Simulation summary

## In4AlAsSb4 (P4mm, #99)
PET-OMAD-S (machine-learned potential) results
average volume per atom: 26.4 Å^3/atom

## Ca2Ni4Cu2P5 (I4/mmm, #139)
DFT (PBE) results
formation energy from the elements: -0.68 eV atom⁻¹

## In3GaS6 (R3, #146), +1.5% uniaxial strain along [11-20], other dimensions held
DFT (PBE) results
energy difference ΔE with respect to the unstrained lattice: 1.616 meV per atom
σ_uniaxial (tensile > 0): 1.665 GPa

## Be3C2Ge (P6_3/mmc, #194)
DFT (PBEsol) results
average volume per atom: 8.6 Å^3/atom

## ZrCd3 (Pm-3m, #221)
DFT (r2SCAN) results
average volume per atom: 21.1 Å^3/atom
experiment: ZrCd3 (P4/mmm): volume = 20.99 Å³/atom (diffraction)

## LaRu4P12 (Im-3, #204)
DFT (PBE) results
density of states within about 0.4 eV of the Fermi energy: 0.181 states/eV per atom

## bismuth tantalate (I4_1/a, #88)
MACE-MPA-0 (machine-learned potential) results
formation energy from the elements: -2.38 eV atom⁻¹

## Ti2Nb2CoRu3 (Fmmm), -2.25% biaxial strain in the (100) plane, other dimensions held
PET-OMat-S (machine-learned potential) results
energy difference ΔE with respect to the unstrained lattice: 21.74 meV per atom
average of the two in-plane principal stresses (tension taken as positive): -10.70 GPa